Calculated properties

Q: What does r²SCAN give for Hf4Ni (I4/m) (under 6 GPa pressure)?
A: The lattice constant a is 7.651 Å, the lattice constant c is 3.185 Å, the density is 13.77 g/cm³, the mean distance to the nearest neighbour is 2.725 Å and the mean distance from the Ni site to its 8 nearest neighbours is 2.725 Å.

Q: What does r²SCAN give for Mn2FeGe3 (Cmmm)?
A: The lattice constant a is 5.058 Å, the lattice constant b is 8.610 Å, the lattice constant c is 4.098 Å, the density is 7.139 g/cm³, the mean distance to the nearest neighbour is 2.496 Å and the mean distance from Ge to its 6 nearest neighbours is 2.508 Å.

Task: estimate the r²SCAN result for ScPd2Ga (P6_3/mmc).
Answer: lattice constant a 4.273 Å, lattice constant c 8.582 Å, density 8.014 g/cm³ and mean distance to the nearest neighbour 2.641 Å

Task: estimate the r²SCAN result for ordered ZnSe0.5Te0.5 (I-42d).
Answer: lattice constant a 5.890 Å, lattice constant c 11.77 Å, density 5.487 g/cm³, mean distance to the nearest neighbour 2.512 Å and mean distance from Zn to its 4 nearest neighbours 2.552 Å

Q: What does GGA-PBEsol give for ordered Si0.625Ge0.375 (P1)?
A: The lattice constant a is 5.810 Å, the lattice constant b is 5.810 Å, the lattice constant c is 5.811 Å, the density is 3.933 g/cm³ and the mean distance to the nearest neighbour is 2.371 Å.

Task: estimate the r²SCAN result for Ruddlesden-Popper Ba2ZrO4 (under 9 GPa pressure).
Answer: lattice constant a 4.108 Å, lattice constant c 13.17 Å, density 6.427 g/cm³, mean distance to the nearest neighbour 2.204 Å, shortest distance from Zr to its first shell of neighbours 2.054 Å and longest distance from Zr to its first shell of neighbours 2.099 Å
In experiments on Ba2ZrO4 (I4/mmm) at ambient pressure, a = 4.205, c = 13.587 Å (diffraction).

Task: estimate the r²SCAN result for rhombohedral Al4C3 (R-3m) (-1% (10-10) biaxial strain).
Answer: lattice constant a 3.339 Å, lattice constant c 24.68 Å, density 3.033 g/cm³, mean distance to the nearest neighbour 1.948 Å, shortest distance from C to its first shell of neighbours 1.899 Å and longest distance from C to its first shell of neighbours 2.178 Å
Measurements on unstrained Al4C3 (D7_1, R-3m) find a = 3.329, c = 24.933 Å. Measurements on unstrained Al4C3 (R-3m) find a density of 2.99 g/cm³ (specific gravity).

Task: estimate the r²SCAN result for Ga (Cmcm).
Answer: lattice constant a 2.787 Å, lattice constant b 7.824 Å, lattice constant c 3.328 Å, density 6.381 g/cm³ and mean distance to the nearest neighbour 2.689 Å
When it is measured, a = 2.9, b = 8.13, c = 3.17 Å (257 K, diffraction, on the paper's own axes). When Ga (Cmce) is measured, the density is 5.904 g/cm³ (near STP).

Q: What does r²SCAN give for Cd8S6SeTe (R3m) (+1% axial strain in the [0001] direction)?
A: The lattice constant a is 4.223 Å, the lattice constant c is 83.98 Å, the density is 4.987 g/cm³, the mean distance to the nearest neighbour is 2.579 Å, the shortest distance from Se to its first shell of neighbours is 2.632 Å and the longest distance from Se to its first shell of neighbours is 2.639 Å.

Task: estimate the r²SCAN result for Pb2SnSeTe2 (Imm2).
Answer: lattice constant a 4.490 Å, lattice constant b 6.369 Å, lattice constant c 13.60 Å, density 7.405 g/cm³ and mean distance to the nearest neighbour 3.084 Å

Task: estimate the r²SCAN result for In2AlP2As (I-4m2) (-1.6% (001) biaxial strain).
Answer: lattice constant a 4.047 Å, lattice constant c 17.77 Å, density 4.488 g/cm³, mean distance to the nearest neighbour 2.478 Å, shortest distance from In to its first shell of neighbours 2.544 Å and longest distance from In to its first shell of neighbours 2.593 Å

Q: What does r²SCAN give for CuBS2 (I-42d) (-0.5% uniaxial strain along [110])?
A: The lattice constant a is 4.974 Å, the lattice constant c is 9.067 Å, the density is 4.099 g/cm³, the mean distance to the nearest neighbour is 2.024 Å, the shortest distance from S to its first shell of neighbours is 1.947 Å and the longest distance from S to its first shell of neighbours is 1.949 Å.
Measurements on unstrained CuBS2 (I-42d) find a = 5.044, c = 8.947 Å (powder X-ray diffraction).

Q: What does r²SCAN give for SrHfO3 (R-3) (+2% biaxial strain in the (0001) plane)?
A: The lattice constant a is 5.761 Å, the lattice constant c is 15.79 Å, the density is 6.895 g/cm³, the mean distance to the nearest neighbour is 2.151 Å, the shortest distance from O to its first shell of neighbours is 2.069 Å and the longest distance from O to its first shell of neighbours is 2.175 Å.
In experiments on unstrained SrHfO3 (orthorhombic perovskite, Pnma), the density is 7.6 g/cm³.

Q: What does r²SCAN give for ZnHfN2 (I-42d) (+2.4% (001) biaxial strain)?
A: The lattice constant a is 4.814 Å, the lattice constant c is 9.434 Å, the density is 8.260 g/cm³, the mean distance to the nearest neighbour is 2.063 Å, the shortest distance from Hf to its first shell of neighbours is 2.055 Å and the longest distance from Hf to its first shell of neighbours is 2.055 Å.

Task: estimate the rVV10 result for HgP2 (P6_3/mmc) (under 4 GPa pressure).
Answer: lattice constant a 3.286 Å, lattice constant c 13.48 Å, density 6.916 g/cm³, mean distance to the nearest neighbour 2.604 Å, shortest distance from P to its first shell of neighbours 2.262 Å and longest distance from P to its first shell of neighbours 2.262 Å

Q: What does r²SCAN give for HfIn3N4 (Pm-3m)?
A: The lattice constant a is 4.674 Å, the density is 9.415 g/cm³, the mean distance to the nearest neighbour is 2.337 Å, the shortest distance from In to its first shell of neighbours is 2.337 Å and the longest distance from In to its first shell of neighbours is 2.337 Å.